Simulation summary

evGW0@r2SCAN gives Hf3TiS8 (R-3m) a calculated smallest direct gap of 1.863 eV. BEEF-vdW gives Tl4Ga3InSe8 (P3m1, trigonal) (remark: doubtful: the gap is so narrow that the bands may be crossed or inverted) a calculated smallest direct gap of 0.055 eV. r2SCAN+rVV10 predicts that wurtzite-stannite CZGS (+0.8% [010] uniaxial strain) has a calculated smallest direct gap of 0.896 eV. Experiment gives unstrained Cu2ZnGeS4 (Pmn21) a smallest direct gap of 2.38 eV (300 K, electrolyte electroreflectance). AM05 predicts that K4Cd4As2BiSb (I4mm, tetragonal) ((110)-plane biaxial strain: -3.6%, cell clamped out of plane) (remark: doubtful: the gap is so narrow that the bands may be crossed or inverted) has a calculated smallest direct gap of 0.089 eV. r²SCAN gives Al7PAs4Sb2 (R3m) a calculated smallest direct gap of 0.989 eV. TPSSh predicts that Mg2PbZnTe4 (Pm) (+1% uniaxial strain along [100]) has a calculated smallest direct gap of 2.055 eV and a median energy of the optical transitions of 4.675 eV. BEEF-vdW predicts that Ba2GeSe4 (P21/m) (+1% biaxial strain in the (100) plane) has a calculated smallest direct gap of 1.625 eV. MS0 gives BiIn2Pd4Zr4Sb (I-4, tetragonal) (biaxially strained by +1.5% in the (001) plane) a calculated smallest direct gap of 0.468 eV. PBEsol+D3 predicts that Rb2LiAuH6 (I4/mmm) (-1% uniaxial strain along [100]) has a calculated smallest direct gap of 2.720 eV. HSE06 predicts that Ge3Si3C8 (R3m, rhombohedral) has a calculated smallest direct gap of 1.558 eV. WC gives InScN2 (P3m1, trigonal) (-2.4% [0001] uniaxial strain) a calculated smallest direct gap of 0.906 eV. CAM-B3LYP predicts that 8H-silicon carbide (P6_3mc, hexagonal) (under +5.4% shear between [11-20] and [1-100]) has a calculated smallest direct gap of 6.968 eV and a median energy of the optical transitions of 12.04 eV. When unstrained SiC (cubic, F-43m) is measured, the smallest direct gap is 6.0 eV (300 K). PBEsol predicts that bismuth(III) telluride (Bi2Te3) (P2_1/m, monoclinic) has a calculated smallest direct gap of 0.808 eV. Experimentally, Bi2Te3 (R-3m) has a smallest direct gap of 0.18 eV. rSCAN gives Zn4CoY (F-43m, cubic) (under 2.5 GPa pressure) a calculated smallest direct gap of 0.777 eV. r²SCAN gives Cu2ScLaCa2Se6 (Pm, monoclinic) a calculated smallest direct gap of 0.721 eV. optB88-vdW gives C2HgN2 (I-42d, tetragonal) a calculated smallest direct gap of 5.058 eV. LDA gives AlCd2AgSe4 (I-42m, tetragonal) a calculated smallest direct gap of 0.658 eV. AK13 gives Bi2Sb4SeTe8 (P3m1, trigonal) a calculated smallest direct gap of 0.524 eV. r²SCAN gives CaLaPS (R-3m, rhombohedral) a calculated smallest direct gap of 2.217 eV. evGW0@PBEsol predicts that GaIn7Se4S4 (P3m1, trigonal) (under 0.5 GPa pressure) has a calculated smallest direct gap of 1.333 eV. PBEsol predicts that SnGeO4 (Cmmm) (-1.2% biaxial strain in the (100) plane) has a calculated smallest direct gap of 1.160 eV. r²SCAN gives SnZnP14 (Pnma, orthorhombic) a calculated smallest direct gap of 1.433 eV. Experiment gives it a band gap of 1.6 eV. HSE06 predicts that Ag2RuO2F4 (C2/m, monoclinic) has a calculated smallest direct gap of 2.090 eV. HSE06 gives CdGeZn2O4 (P2/m) (on the lattice of CdSnZn2O4) a calculated smallest direct gap of 2.532 eV and a median energy of the optical transitions of 5.989 eV. HSE06 predicts that Cs2U2O7 (C2/m) (+2.25% biaxial strain in the (001) plane, other dimensions held) has a calculated smallest direct gap of 3.546 eV. HSE06 gives Be3CdS3Se (Pmm2, orthorhombic) a calculated smallest direct gap of 3.654 eV. r²SCAN predicts that thoreaulite (SnTa2O6) (uniaxial strain ∥ [010]: +2%, transverse dimensions constant) has a calculated smallest direct gap of 2.536 eV. HSE06 gives Cd4HgTe2Se3 (Cm) (+3% biaxial strain in the (100) plane) a calculated smallest direct gap of 0.364 eV. r²SCAN predicts that TiCu2Se2Te (Imm2, orthorhombic) has a calculated smallest direct gap of 0.618 eV. HSE06+D3 gives TiZr2S3Se3 (R3, rhombohedral) (-0.5% [11-20] uniaxial strain) a calculated smallest direct gap of 1.481 eV, an energy relative to the unstrained cell of 0.268 meV/atom and a uniaxial stress, positive in tension of -0.602 GPa. HSE06 gives ZnAg2SiSSe3 (Cm, monoclinic) a calculated smallest direct gap of 1.935 eV. HSE06 gives SnPb4S5 (R-3m, rhombohedral) (under +2.25% shear between [11-20] and [1-100]) a calculated smallest direct gap of 0.602 eV.